{"compound": "monoclinic TiIrRu2Si4", "space_group": "Pm, monoclinic", "method": "GGA-PBEsol", "volume [Å³/atom]": 13.5}
{"compound": "rutile GeO2", "space_group": "P42/mnm", "system": "at 8 GPa", "method": "PBE+D3(BJ)", "volume [Å³/atom]": 9.3, "measured": "GeO2 (P42/mnm) at ambient pressure: volume = 9.26 Å³/atom (diffraction)"}
{"compound": "CoNiGeSi", "space_group": "Pm", "method": "GGA-PBE", "volume [Å³/atom]": 12.8}
{"compound": "half-Heusler TiCoAs", "system": "under 10 GPa pressure", "method": "PET-OMat-S (machine-learned potential)", "volume [Å³/atom]": 13.9}
{"compound": "Na2GeO3", "space_group": "Cmc21", "method": "GGA-PBE", "volume [Å³/atom]": 14.6, "measured": "volume = 13.83 Å³/atom (diffraction)"}
{"compound": "trigonal LuCuSbI", "space_group": "P3m1, trigonal", "method": "GGA-PBEsol", "volume [Å³/atom]": 28.5}
{"compound": "CdMg2ZnS3Se", "space_group": "Cm", "system": "+2.4% biaxial strain in the (001) plane", "method": "DFT-LDA", "volume [Å³/atom]": 23.0}
{"compound": "Au2PbSnO4", "space_group": "P-3m1", "system": "at 5 GPa", "method": "GGA-PBE", "volume [Å³/atom]": 16.6}